Simulation summary

Experimentally, Ag2PbGeS4 (orthorhombic, Ama2) has a band gap of 1.68 eV. We ran revPBE on monoclinic Ag2PbGeS4 (C2/m) and found that its computed energy gap is 0.00 eV. We ran HSE on vacancy-ordered double perovskite K2PtBr6 (Fm-3m) (at 2 GPa) and found that its computed energy gap is 1.87 eV. When trigonal In2GaP3 (P3m1) (fixed In2GaAs3 cell) is calculated with LAK, the computed energy gap is 0.89 eV. We ran GGA-PBEsol on a free-standing 2D crystal of BiSbS3 and found that its computed energy gap is 0.69 eV. When orthorhombic Nb2TiTaO8 (Pmmm) is calculated with LAK, the computed energy gap is 0.00 eV. We ran GGA-PBE on rhombohedral Pd4Al3Sn (R3) and found that its computed energy gap is 0.00 eV. When trigonal SnSi4C5 (P3m1) (at 6 GPa) is calculated with GW (G0W0@PBE), the computed energy gap is 1.24 eV. When monoclinic CoPt2NiGe4 (Pm) (+1.6% [100] uniaxial strain) is calculated with LAK, the computed energy gap is 0.00 eV. When quartz-type BPO4 is calculated with DFT-LDA, the computed energy gap is 7.24 eV. When rhombohedral LuMnNi4In2 (R-3m) (ε_biax = +1.6% in the (0001) plane, all other strains zero) is calculated with GGA-PBE, the computed energy gap is 0.00 eV. We ran HSE06@PBE on trigonal SnSi7C8 (P3m1) (+3% strain along the [11-20] axis, no transverse cell relaxation) and found that its computed energy gap is 1.35 eV. As measured, unstrained CsMgCl3 (P63/mmc) has a band gap of 8.5 eV. When hexagonal CsMgCl3 (+1.5% strain along the [0001] axis, no transverse cell relaxation) is calculated with DFT-LDA, the computed energy gap is 4.98 eV.